Simulation summary

NiCoCu₂In₂ (space group P6̄m2) by DFT (PBE) → density 8.909 g/cm³, mean distance to the nearest neighbour 2.566 Å, lattice constant a 4.406 Å, lattice constant c 5.258 Å, mean distance from the Co site to its 11 nearest neighbours 2.731 Å
zinc-blende BSb by r2SCAN meta-GGA → density 6.062 g/cm³, mean distance to the nearest neighbour 2.276 Å, lattice constant a 5.257 Å, mean distance from the Sb site to its 4 nearest neighbours 2.276 Å
CdPtCl6 (space group R-3m) by PBE+D3(BJ) → density 3.702 g/cm³, mean distance to the nearest neighbour 2.382 Å, lattice constant a 11.03 Å, lattice constant c 6.646 Å, mean distance from the Cl site to its first shell of neighbours 2.340 Å
PtSi (space group Pm3̄m), external pressure of 12 GPa by DFT (PBEsol) → density 13.77 g/cm³, mean distance to the nearest neighbour 2.595 Å, shortest distance from Pt to another atom 2.595 Å; vs experimental value: PtSi (MnP type, Pnma) at ambient pressure: density = 12.4 g/cm³
orthorhombic BaCl₂ by DFT (PBEsol) → density 4.079 g/cm³, mean distance to the nearest neighbour 3.080 Å, lattice constant a 7.766 Å, lattice constant b 4.678 Å, lattice constant c 9.334 Å, mean distance from the Cl site to its first shell of neighbours 3.384 Å; vs experimental value: density = 3.9 g/cm³ (given as relative density), a = 7.865, b = 4.731, c = 9.421 Å (quoted from Brackett et al., on the paper's own axes)
fluorite-type LaH₂ (space group Fm3̄m) by r2SCAN meta-GGA → density 5.145 g/cm³, mean distance to the nearest neighbour 2.454 Å, lattice constant a 5.666 Å, mean distance from the La site to its 8 nearest neighbours 2.454 Å; vs experimental value: density = 5.14 g/cm³ (fcc), a = 5.667 Å (fluorite, X-ray diffraction)
Sr₂ZrPbO₆ (space group P4/mmm) by DFT-LDA → density 6.657 g/cm³, mean distance to the nearest neighbour 2.225 Å, lattice constant a 5.847 Å, lattice constant c 4.157 Å, mean distance from the Pb site to its 6 nearest neighbours 2.094 Å
NaBBr₄ (space group Cmcm) by DFT (PBEsol) → density 3.244 g/cm³, mean distance to the nearest neighbour 2.180 Å, lattice constant a 9.620 Å, lattice constant b 7.368 Å, lattice constant c 10.21 Å, mean distance from the Br site to its first shell of neighbours 2.021 Å